First-principles data

crystal & space group & case & functional & remark & result & experimental value \\
\hline
HfZrMo4 & F-43m & - & r²SCAN & doubtful: it includes the strain energy of another functional's geometry & formation energy -0.15 eV/atom & - \\
monoclinic ZrO2 & P2_1/c & - & DFT-LDA & - & formation energy -3.95 eV/atom & formation enthalpy -261.5 kcal/mol, or -3.78 eV/atom (monoclinic, 298 K) \\
B2 TiRu & Pm-3m & - & GGA-PBEsol & - & density of states within about 0.2 eV of the Fermi level 0.254 states/eV per atom; mean Fermi velocity 7.314 10⁵ m/s & - \\
MoAsI & P-6m2 & at 1.5 gigapascals & rev-vdW-DF2 & - & density of states within about 0.2 eV of the Fermi level 0.888 states/eV per atom & - \\
RhRu3Mo2W2 & Pm & under uniaxial strain of -1.2% in the [100] direction & PET-OMat-S (machine-learned potential) & - & energy relative to the unstrained cell 1.503 meV/atom; uniaxial stress, positive in tension -2.731 GPa & - \\
GaAlN2 & P3m1 & +0.5% biaxial strain in the (0001) plane & GGA-PBE & - & mean electron effective mass 0.22 m_e & - \\
Ni2Fe & I4/mmm & (001) biaxial strain, ε = +2.4% & GGA-PBE & - & density of states within about 0.2 eV of the Fermi level 0.759 states/eV per atom; mean Fermi velocity 3.805 10⁵ m/s; spin polarisation near the Fermi level -56.20 %; largest spin moment on one atom 2.608 μB & - \\
fcc Al & - & - & GGA-PBE & - & volume 16.5 Å³/atom & volume 16.60 Å³/atom (diffraction) \\
monteponite (CdO) & - & under uniaxial strain of +0.8% in the [110] direction & PET-OMat-S (machine-learned potential) & without LO-TO splitting & highest zone-center phonon frequency 240 cm-1 & unstrained CdO (rocksalt, Fm-3m): highest zone-centre phonon 262 cm⁻¹ (infrared measurements) \\
LaSbO3 & P2_1/m & - & HSE & - & calculated smallest direct gap 3.032 eV & - \\
Co4GeSi & P-6m2 & - & GGA-PBEsol & - & volume 10.7 Å³/atom & - \\
ilmenite-type TiZnO3 & R-3 & under uniaxial strain of +2.4% in the [11-20] direction & PET-MAD-S 1.6 (machine-learned potential) & - & volume 10.4 Å³/atom & - \\
β-WB & Cmcm & - & PET-OMat-S (machine-learned potential) & - & formation energy -0.35 eV/atom & WB (α, tetragonal Bg α-MoB-type, I41/amd): formation enthalpy -63 kJ/mol (298 K) \\
TaNb2TiO8 & Pm & - & SevenNet-0 (machine-learned potential) & - & lowest optical phonon at the zone centre (negative if imaginary) 57.98 cm⁻¹ & - \\
Ag2SeBr6 & Fm-3m & - & PBE+D3(BJ) & - & volume 27.7 Å³/atom & - \\
Hg2La & P6/mmm & - & GGA-PBEsol & without LO-TO splitting & highest zone-center phonon frequency 120 cm-1 & - \\